Calculated properties

According to DFT (PBEsol), MgZn3S3Te (P3m1) (+3% uniaxial strain along [11-20], other dimensions held) has an energy relative to the unstrained cell of 5.875 meV/atom and a uniaxial stress, positive in tension of 2.771 GPa.

At the hybrid DFT (HSE06) level, a sheet of Bi2ScSbSe2Te4 (+3% biaxial strain in its plane) (remark: doubtful) shows an ionization energy of 5.98 eV.

According to DFT (PBE), Cr4MgSe8 (R3m) (in the MgCr4S8 lattice) has a mean distance to the nearest neighbour of 2.434 Å and a mean distance from the Se site to its first shell of neighbours of 2.471 Å.

According to DFT (PBE), Sc4Y3N7 (C2/m) (C2/m configuration, 52% heteroatomic pairs) has an energy relative to the C2/m order with 48% unlike pairs of 8.471 meV/atom.

At the SevenNet-0 (machine-learned potential) level, alpha-titanium (under biaxial strain of -1.6% in the (0001) plane) shows a volume of 17.3 Å³/atom. When unstrained Ti (P63/mmc) is measured, the volume is 17.66 Å³/atom (diffraction).

According to DFT (PBEsol), SnGe4Si (Imm2) (+2% biaxial strain in the (001) plane) has a longest distance from Si to its first shell of neighbours of 2.582 Å and a strain normal to the (001) plane of -1.683 %.

At the DFT (PBEsol) level, Pd3Pt2Ge2Si3 (P3m1) (in the Pt2Ni3Ge2Si3 lattice) shows a mean distance to the nearest neighbour of 2.405 Å and a mean distance from the Pd site to its first shell of neighbours of 2.507 Å.

At the DFT (PBEsol) level, AlTi3N (Pm-3m) shows a density of 4.496 g/cm³, a mean distance to the nearest neighbour of 2.212 Å, a lattice constant a of 4.085 Å and a mean distance from the Al site to its 12 nearest neighbours of 2.889 Å. When AlTi3N (Pm-3m) is measured, a = 4.112 Å (cubic).